{"formula": "Pd5Ag2Se", "sg": "I4mm, No. 107", "xc": "DFT (PBEsol)", "crystal density [g/cm³]": 10.95, "unit-cell edge length a [Å]": 6.720, "average of the 9 shortest interatomic distances from the Se site [Å]": 2.710}
{"formula": "PdInSb4", "sg": "P4/mmm, No. 123", "xc": "DFT (r2SCAN)", "volume per atom [Å3/atom]": 27.7}
{"formula": "Ag3CuS2", "sg": "I41/a", "case": "-0.8% biaxial strain in the (001) plane", "xc": "DFT (r2SCAN)", "median optical transition energy [eV]": 4.092, "E_strained − E_unstrained [meV/atom]": 0.308, "⟨σ∥⟩ (tension positive) [GPa]": -0.237}
{"formula": "Ca3SiO", "sg": "Imma, No. 74", "xc": "LAK", "computed E_gap [eV]": 0.46, "expt.": "band gap 0.87 eV (powder, diffuse reflectance)"}
{"formula": "BaV3O8", "sg": "C2/m, No. 12", "xc": "BEEF-vdW", "remark": "doubtful: the average over energy may be far from the value at the Fermi level itself, and can even change the other way", "density of states within about 0.4 eV of the Fermi energy [states/eV per atom]": 0.282}
{"formula": "C2ZnN2", "sg": "I-42d, No. 122", "case": "on the lattice of C2HgN2", "xc": "r²SCAN+D3(BJ)", "conduction-band effective mass [m_e]": 3.59}
{"formula": "C40 NbSi2", "sg": "P6222", "xc": "DFT (PBEsol)", "density of states within about 0.2 eV of the Fermi energy [states/eV per atom]": 0.391}
{"formula": "Fe3N8", "sg": "R-3m, No. 166", "case": "spins parallel", "xc": "DFT (PBEsol)", "net magnetization [μB/atom]": 0.31}
{"formula": "Eu2BiSb2", "sg": "Immm, No. 71", "case": "at 0.5 GPa", "xc": "MACE-MPA-0 (machine-learned potential)", "volume per atom [Å3/atom]": 31.7}
{"formula": "LuCo2Ga2", "sg": "I4/mmm, No. 139", "xc": "hybrid DFT (HSE06)", "remark": "doubtful: it includes the strain energy of another functional's geometry", "formation enthalpy [eV atom⁻¹]": -0.20}
{"formula": "Ir5CuAl4", "sg": "P4/mmm, No. 123", "case": "-1% biaxial strain in the (001) plane", "xc": "MACE-MPA-0 (machine-learned potential)", "volume per atom [Å3/atom]": 13.4}
{"formula": "Na2AgAuTe2", "sg": "P-6m2, No. 187", "xc": "HSE03", "computed E_gap [eV]": 0.00}
{"formula": "ordered In0.2Al0.8P0.2Sb0.8", "sg": "R3m, No. 160", "case": "on the lattice of GaAl4PSb4", "xc": "hybrid DFT (HSE06)", "computed E_gap [eV]": 0.37}
{"formula": "BiSbTe", "sg": "Pnma, No. 62", "xc": "DFT (r2SCAN)", "crystal density [g/cm³]": 7.320, "average nearest-neighbor distance ⟨dNN⟩ [Å]": 2.964, "unit-cell edge length a [Å]": 8.569, "b-axis lattice constant [Å]": 4.270, "length of lattice vector c [Å]": 11.37, "average of the 3 shortest interatomic distances from the Sb site [Å]": 2.925}
{"formula": "ordered PbSe0.4Te0.6", "sg": "Immm, No. 71", "xc": "DFT (r2SCAN)", "unit-cell edge length a [Å]": 4.512, "b-axis lattice constant [Å]": 6.418, "length of lattice vector c [Å]": 22.60, "crystal density [g/cm³]": 8.001, "average nearest-neighbor distance ⟨dNN⟩ [Å]": 3.140}
{"formula": "Hf2TiSiO8", "sg": "P2/m, No. 10", "xc": "rev-vdW-DF2", "remark": "doubtful", "conduction-band effective mass [m_e]": 1.34}